DFT results

Formula	Symmetry	Case	experimental value	Functional	Result
rhombohedral HfBH	R-3m	-	-	DFT (PBEsol)	calculated band gap 0.0 eV
monoclinic Ca3P2	C2/m	-	Ca3P2 (tetragonal): density 2.51 g/cm³ (288 K)	r2SCAN meta-GGA	density 2.22 g/cm³; energy above competing phases -33 meV/atom; cohesive energy 3.94 eV/atom
orthorhombic Zr2Te5	Pmm2	-	-	r2SCAN+D4	energy of formation -0.8 eV per atom
tetragonal SrPo2	I4/mcm	-	-	r2SCAN meta-GGA	density 7.30 g/cm³; cohesive energy 3.18 eV/atom; states at Fermi level 0.037 per eV per atom
hexagonal LaTiSi3	P63/mmc	-	-	r2SCAN meta-GGA	density 4.66 g/cm³; energy above competing phases 25 meV/atom; cohesive energy 5.24 eV/atom; states at Fermi level 0.28 per eV per atom
trigonal LaBiI2F	P3m1	-	-	r2SCAN meta-GGA	volume 35 Å³ per atom
cubic Na2PdH6	Fm-3m	-	-	r2SCAN meta-GGA	energy of formation -0.2 eV per atom
rhombohedral NaBiNb2S4	R-3m	wavelength: 633, thickness: 10	-	r2SCAN, from the optical spectrum	plasma energy of the free electrons 3.97 eV
monoclinic YTiNbO6	P21/c	-	-	HSE06 hybrid DFT	calculated least direct gap 4.43 eV
trigonal Cd3Ti4S8Cl6	P-3	-	-	r2SCAN+D4	volume 23 Å³ per atom
cubic K2IrH6	Fm-3m	-	-	r2SCAN meta-GGA	volume 15 Å³ per atom
LuAsO4	I41/amd	-	-	HSE06 hybrid DFT	net moment 0.0 μB per atom
orthorhombic TiMnAs	Pnma	-	-	r2SCAN meta-GGA	energy of formation -0.8 eV per atom
orthorhombic BaIn2	Imma	-	-	r2SCAN meta-GGA	phonon-limited resistivity at 300 K along the best direction in r2SCAN 29.85 μΩ cm
orthorhombic LiSrSb	Pnma	-	-	optB86b-vdW	net moment 0.0 μB per atom
Ba2Cd2As3	C2/m	-	-	r2SCAN+rVV10	density-of-states mass of the electrons 0.41 mₑ; electron mass in the lightest direction 0.21 mₑ; electron mass in the heaviest direction 1.97 mₑ; electrons' distance to the next band at their edge 0.49 eV; density-of-states mass of the holes 1.10 mₑ; hole mass in the lightest direction 0.19 mₑ
trigonal LiTi2N3	P-3m1	-	-	r2SCAN+D4	volume 10 Å³ per atom
BiGaO3	Cm	-	-	HSE06 hybrid DFT	calculated least direct gap 4.09 eV
monoclinic ordered Zr0.75Ti0.25O2	Pc	-	-	r2SCAN meta-GGA	energy of formation -3.6 eV per atom
monoclinic K2HgTe2	C2/m	-	-	r2SCAN+rVV10	volume 41 Å³ per atom
orthorhombic NaLi2H3	Immm	gap: HSE06, wavelength: 589, thickness: 500	-	an independent-particle absorption spectrum (r2SCAN, shifted to HSE06's gap)	calculated height of the onset of absorption above the band gap 0.96 eV; refractive index at 589 nm 1.82; birefringence at 589 nm 0.033
hexagonal KLi2Pd3	P6/mmm	-	-	DFT (PBEsol)	resistivity at 300 K 7 μΩ cm
γ′-TiCo3	-	-	volume 11.80 Å³/atom (diffraction)	r2SCAN meta-GGA	volume 12 Å³ per atom
CdInBr3	Pnma	-	-	r2SCAN+rVV10	energy of formation -0.9 eV per atom